compound  space group  expt.  method  volume [Å³ per atom]
GaLi₃  Fm-3m, #225  -  PBEsol  15.6
AlCMo₃N  P-3m1, #164  -  r2SCAN  12.1
S₅SeY₄  P-1, #2  -  PET-OMat-S (machine-learned potential)  26.6
1T-S₂Ta  -  S2Ta (Fmm2): volume = 35.06 Å³/atom (diffraction)  HSE06+D3(BJ)  18.0